formula; space group; case; functional; remark; result; experimental value
orthorhombic TaWMo4(100) surface; Cmmm; film thickness 8.9 Å; MS-PBEl; -; density of states within about 0.2 eV of the Fermi energy 0.731 states/eV per atom; -
tetragonal MnAu12Ag3; P4/mmm; -; SCAN+rVV10; doubtful; density of states within about 0.4 eV of the Fermi energy 0.308 states/eV per atom; -
D022 VAl3; I4/mmm; Zr substituting for Al (site 2 of 2), 6.67% Zr; HSE06; -; density of states within about 0.4 eV of the Fermi energy 0.244 states/eV per atom; -
cubic Pd3Sn2S2; I213; Sn_S^0 defect, 28 atoms/cell; PBEsol; -; density of states within about 0.4 eV of the Fermi energy 0.376 states/eV per atom; -
tetragonal Ba2CrO3F; P4/nmm; -; HLE16; -; largest atomic spin magnetic moment 3.246 μB; -
cubic RhPt3(111) surface; Pm-3m; film thickness 6.7 Å; HSE06; doubtful: it includes the strain energy of another functional's geometry; surface energy γ 1.89 J/m2; -
tetragonal MgGa2SiAs4(100) surface; I-42m; film thickness 14.4 Å; PBEsol; -; surface energy γ 1.16 J/m2; -
hexagonal ZrCu2Ga(10-10) surface; P63/mmc; film thickness 7.2 Å; PBEsol; -; density of states within about 0.2 eV of the Fermi energy 0.563 states/eV per atom; -
monoclinic MnFe2Co2; C2/m; -; r²SCAN; -; "density of states within about 0.4 eV of the Fermi energy 0.723 states/eV per atom; spin polarization near the Fermi level -54.10 %; largest atomic spin magnetic moment 3.392 μB"; -
tetragonal UCoP2(100) surface; P4/nmm; film thickness 5.5 Å; PBEsol; -; "density of states within about 0.2 eV of the Fermi energy 1.675 states/eV per atom; spin polarization near the Fermi level 58.34 %; largest atomic spin magnetic moment 1.831 μB"; -
monoclinic BaAuSbSe3; P21/m; -; rMS-RPBEl; -; density of states within about 0.4 eV of the Fermi energy 0.108 states/eV per atom; -
monoclinic Mn3TeO8; C2/m; N_O defect (site 1 of 3), 6.25% N-doped; r2SCAN+rVV10; not the ground state; "density of states within about 0.4 eV of the Fermi energy 0.137 states/eV per atom; spin polarization near the Fermi level 94.44 %; net spin magnetisation per cell 21 μB; largest atomic spin magnetic moment 3.362 μB"; -
SrRuCoO6; P312; neutral Sr interstitial, 27-atom cell; r²SCAN; -; largest displacement of a host atom 0.506 angstrom; -
monoclinic Na2AlScSe4; P2/m; -; r²SCAN; -; average volume per atom 22.0 Å³ per atom; -
HfTiCo2Cu2Al2; P-4m2; neutral Al vacancy (14-fold site), 32-atom cell, from the pure elements; PET-OMat-S (machine-learned potential); -; defect formation enthalpy ΔHf 3.15 eV; -
CrB-type MnB(100) surface; -; film thickness 8.7 Å; PET-OMat-S (machine-learned potential); -; surface energy γ 3.27 J/m2; -
trigonal Li2ThBr6; P-31m; nanosheet, 1 layer thick; r2SCAN+D3(BJ); -; ΔHf -2.01 eV/atom; -
rhombohedral BaAgF6; R-3m; -; BLYP; without LO-TO splitting; maximum zone-center phonon frequency (no LO-TO splitting) 450 cm^-1; -
trigonal La2Ir(10-10) surface; P-3m1; film thickness 10.9 Å; PBEsol; -; surface energy γ 0.96 J/m2; -
rhombohedral V3Mo2; R-3m; -; PET-MAD-S 1.6 (machine-learned potential); without LO-TO splitting; maximum zone-center phonon frequency (no LO-TO splitting) 245 cm^-1; -
tetragonal UNCl; P4/nmm; -; r²SCAN; -; largest atomic spin magnetic moment 1.979 μB; -
orthorhombic LaY4P5; Immm; -; LDA; -; density of states within about 0.2 eV of the Fermi energy 0.111 states/eV per atom; -
monoclinic Ti3C2O(010) surface; C2/m; film thickness 4.5 Å; HSE06; doubtful: it includes the strain energy of another functional's geometry; surface energy γ 2.74 J/m2; -
tetragonal SrLaRu2Ge2; P4mm; Ga_Ge defect (site 1 of 2), 1-in-8 replacement; HISS; -; density of states within about 0.4 eV of the Fermi energy 0.465 states/eV per atom; -
monoclinic In2Se(100) surface; C2/m; film thickness 9.1 Å; PBEsol; -; density of states within about 0.2 eV of the Fermi energy 0.082 states/eV per atom; -
La2IrPd; Fm-3m; (110) surface, 7.6 Å film; rev-vdW-DF2; doubtful; density of states within about 0.2 eV of the Fermi energy 0.631 states/eV per atom; -
cubic TaPtSi; F-43m; -; r²SCAN; -; average volume per atom 17.8 Å³ per atom; -
pyrochlore In2Ge2O7; -; Ca_In defect, 1-in-8 replacement; HSE06; doubtful: it includes the strain energy of another functional's geometry; substitutional energy -1.13 eV; -
orthorhombic Ag2SnSTe2; Cmc21; -; r²SCAN; -; ΔHf -0.20 eV/atom; -
monoclinic ordered Hf0.4Zr0.6C(100) surface; C2/m; film thickness 4.7 Å; PBEsol; -; calculated band-gap energy 0.00 eV; -
LiBa2AlS4; P21/m; Br substituting for S (site 1 of 3), 1 in 16; r2SCAN+D3(BJ)-ATM; -; substitutional energy 1.38 eV; -
Ti5RhSb2; I4/mcm; -; r²SCAN; -; average volume per atom 17.8 Å³ per atom; volume 18.26 Å³/atom (diffraction)